First-principles data

CoCu (space group R$\bar{3}$m) by MACE-MPA-0 (machine-learned potential) => Voigt–Reuss–Hill shear modulus 76.98 GPa, polycrystalline Young's modulus (Hill) 201.4 GPa, energy relative to the P$\bar{6}$m2 phase -15.04 meV atom⁻¹, Hill-averaged Poisson ratio 0.308, polycrystalline longitudinal elastic wave velocity v$_{l}$ 5.591 km/s, transverse acoustic velocity v$_{T}$ in polycrystalline form 2.944 km/s
ordered In$_{0.25}$Ga$_{0.75}$S (space group P3m1), -1% biaxial strain in the (0001) plane by vdW-DF-cx => m$_{e}$* 0.63 m_0
HgBr (space group I4/mmm) by PBEsol+D3(BJ) (remark: doubtful: it relaxed to a cell whose proportions differ from the given one's by over 8%; without LO-TO splitting) => highest-frequency Γ mode without LO–TO splitting 227 cm-1 [experimental value: highest zone-centre phonon 220 cm⁻¹ (Raman and infrared spectroscopy)]
RbAlPBr (space group Cc) by GGA-PBEsol => ⟨d⟩ from the Al site to its 2 NNs 2.257 Å
SnV$_{2}$CGe$_{2}$ (space group P3m1) by r2SCAN+rVV10 => E$_{f}$ 0.42 eV/atom
C, 2D sheet, -1.6% biaxial strain in its plane by GGA-PBEsol (remark: doubtful) => work function φ 4.17 eV
marcasite-type FeSe$_{2}$ by GGA-PBEsol => mass density 7.402 g/cm3, mean nearest-neighbour distance 2.334 Å, a-axis lattice constant 4.731 Å, unit cell dimension b 5.703 Å, unit cell dimension c 3.555 Å, ⟨d⟩ from the Se site to its 3 NNs 2.343 Å [experimental value: density 7.134 g/cm³ (300 K), a = 4.8 Å (oP6, on the paper's own axes)]
SiC (space group P6$_{3}$/mmc) by PW91 => electronic DOS in a window of about ±0.2 eV centered on the Fermi energy 0.119 states/eV per atom
Mo$_{3}$VS$_{2}$Te$_{6}$ (space group Pmm2), -1.5% biaxial strain in the (010) plane by DFT-LDA => elastic strain energy 5.487 meV atom⁻¹, average in-plane stress (σ$_{xx}$ + σ$_{yy}$)/2 (tensile > 0) -2.473 GPa
GaP (space group I-4m2) by GGA-PBE => volume per atom 16.7 Å³/atom [experimental value: GaP (F-43m): volume 20.24 Å³/atom (diffraction)]
BaPbZr$_{2}$O$_{6}$ (space group P4/mmm) by HSE06@PBE => theoretical direct gap E$_{g}$,dir 5.001 eV
Na3LiBrCl3 (space group Ima2) by GGA-PBE => m$_{e}$* 0.47 m_0
Ag$_{2}$Cu$_{2}$Al (space group R3m), -1.6% biaxial strain in the (0001) plane by PET-OMAD-S (machine-learned potential) => volume per atom 14.2 Å³/atom
Mn3ZnN (space group Pm-3m) by GGA-PBE (remark: not the ground state; doubtful) => E$_{f}$ -0.22 eV/atom
NiCuAl2 (space group P4/mmm) by EAM (force field) (remark: doubtful: it relaxed to a cell whose proportions differ from the given one's by over 8%) => elastic tensor component C$_{11}$ 93.47 GPa, elastic tensor component C$_{12}$ 9.29 GPa, elastic tensor component C$_{13}$ 78.24 GPa, elastic tensor component C$_{33}$ 149.4 GPa, elastic tensor component C$_{44}$ 42.61 GPa
PdAu$_{2}$Sn (space group Fm$\bar{3}$m) by PET-OMat-S (machine-learned potential) => E$_{f}$ -0.16 eV/atom